First-principles data

When Mn2Al3Si3O11(OH)3 (P21/m) is calculated with rev-vdW-DF2, the V/N is 9.2 A^3/atom. Measurements on it find a volume of 9.33 Å³/atom (diffraction). We ran AM05 on MnP-type NiSi (Pnma, no. 62) and found that its incompressibility is 187 GPa. Measurements on NiSi (Pnma) find a bulk modulus of 165 GPa (powder, 300 K, synchrotron X-ray diffraction in a diamond anvil cell). We ran HSE06+D3 on SiI4 (Pa-3, no. 205) and found that its calculated direct band gap is 3.68 eV. When CoP2 (P21/c) is calculated with HSE06, the unit-cell edge length a is 5.500 Å, the b-axis lattice constant is 5.510 Å, the unit-cell parameter c is 5.557 Å and the β angle is 115.64 °. Experimentally, CoP2 (P21/c) has a = 5.55, b = 5.54, c = 5.61 Å (powder, on the paper's own axes). When NaCl-type CsF is calculated with r2SCANh, the calculated direct band gap is 7.15 eV. We ran LAK on AlB2-type MnB2 (P6/mmm, no. 191) (remark: in its own antiferromagnetic order) and found that its net magnetization is 0.00 Bohr magnetons per atom. When it is measured, the saturation moment per atom is 0.19 μB (per Mn atom, corrected for Mn3B4 impurity). When FeSi-type OsSi (P213) is calculated with revTPSS, the enthalpy of formation is -0.45 eV atom⁻¹. Experiment gives it a formation enthalpy of -65.2 kJ/mol, or -0.338 eV/atom (298 K). We ran r2SCAN on triclinic CuWO4 and found that its aggregate shear modulus is 57.2 GPa, its E (polycrystalline average) is 148 GPa, its isotropic Poisson's ratio is 0.290, its second-order elastic constant C11 is 191 GPa, its second-order elastic constant C12 is 109 GPa and its second-order elastic constant C13 is 106 GPa. We ran PBE on alpha-BeH2 (Ibam, no. 72) and found that its unit-cell edge length a is 4.140 Å, its b-axis lattice constant is 8.973 Å and its unit-cell parameter c is 7.649 Å. Experimentally, BeH2 (Ibam) has a = 4.16, b = 9.082, c = 7.707 Å (diffraction, on the paper's own axes). We ran LDA on α-TiPt and found that its net magnetization is 0.00 Bohr magnetons per atom. We ran B3LYP on K2Sn2S5 (potassium tin sulfide) (C2/c, no. 15) and found that its V/N is 28.8 A^3/atom. We ran RPBE on monoclinic MgWO4 and found that its V/N is 11.7 A^3/atom. In experiments on MgWO4 (P2/c), the volume is 11.00 Å³/atom (diffraction). When full-Heusler Ru2VSi is calculated with BLYP, the spin moment of vanadium is 0.87 Bohr magnetons. We ran optB88-vdW on Sc2Co intermetallic (I4/mcm, no. 140) and found that its spin moment of scandium is 0.00 Bohr magnetons and its spin moment of cobalt is 0.00 Bohr magnetons. When Mg10Si3O14(OH)4 (Pnn2) is calculated with r2SCAN, the cohesive energy (Ec) is 5.32 eV atom⁻¹. When galena (PbS) is calculated with SCAN (remark: without LO-TO splitting), the highest optical phonon frequency at Γ is 32 cm^-1. Measurements on it find a highest zone-centre phonon of 65.04 cm⁻¹ (300 K, zone-centre TO phonon). We ran r2SCAN on MnSn2 intermetallic (I4/mcm, no. 140) and found that its cohesive energy (Ec) is 3.21 eV atom⁻¹. When delafossite PdCrO2 is calculated with rVV10, the spin moment of chromium is 2.21 Bohr magnetons. As measured, it has an ordered moment of 2.2 μB (for Cr, at 2 K, by neutron diffraction, on a single crystal). When KI (potassium iodide) (Fm-3m, no. 225) is calculated with revTPSS (remark: without LO-TO splitting), the highest optical phonon frequency at Γ is 90 cm^-1. Measurements on KI (Fm-3m) find a highest zone-centre phonon of 101 cm⁻¹ (film, far-infrared transmission). When chalcopyrite ZnSnAs2 is calculated with r2SCAN, the unit-cell edge length a is 5.866 Å and the unit-cell parameter c is 11.767 Å. Experiment gives it a = 5.851, c = 11.703 Å (experimental value quoted from earlier work). When rutile NiF2 (P42/mnm) is calculated with PBE0, the θ_Debye is 466 K. As measured, it has a Debye temperature of 461.9 K (rutile, 300 K, from elastic constants, from Hill average sound velocities at room temperature, ultrasonic pulse). We ran PBE+D3 on BaIn2O4 (P21/c) and found that its V/N is 15.0 A^3/atom. When BaIn2O4 (P21/c) is measured, the volume is 14.68 Å³/atom (diffraction). We ran G0W0 from PBE on tetragonal BiOCl (P4/nmm, no. 129) (using the r2SCAN-rVV10 relaxed structure) and found that its calculated band-gap energy is 3.79 eV. Measurements on it find a band gap of 3.4 eV. When blue gold (AuIn2) is calculated with HSEsol, the second-order elastic constant C33 is 104 GPa, the second-order elastic constant C44 is 29.2 GPa and the second-order elastic constant C66 is 29.2 GPa. When A15 Cr3Ga is calculated with RPBE, the unit-cell edge length a is 4.626 Å. When Cr3Ga (Pm-3n) is measured, a = 4.652 Å. We ran RPBE on monoclinic LaVO4 (remark: the highest of several in any direction) and found that its LO phonon frequency at Γ is 887 cm^-1. When MnGa4 (Im-3m) is calculated with rVV10, the unit-cell edge length a is 5.650 Å. When it is measured, a = 5.596 Å (cubic PtHg4 type, 300 K, powder X-ray diffraction). When FeB-type HfSi (Pnma, no. 62) is calculated with LDA, the V/N is 16.3 A^3/atom. Experimentally, HfSi (Pnma) has a volume of 16.97 Å³/atom (diffraction). We ran vdW-DF-cx on Na3MoO4Cl (P4/nmm, no. 129) and found that its enthalpy of formation is -2.09 eV atom⁻¹. We ran SCAN on sphalerite (ZnS) and found that its incompressibility is 83 GPa. Experiment gives it a bulk modulus of 77.6 GPa (zincblende). When Rh (Fm-3m, no. 225) is calculated with LAK, the incompressibility is 223 GPa. Experiment gives it a bulk modulus of 269 GPa. We ran r2SCAN+D3 on beta-FeB and found that its second-order elastic constant C33 is 475 GPa, its second-order elastic constant C44 is 198 GPa and its second-order elastic constant C66 is 203 GPa.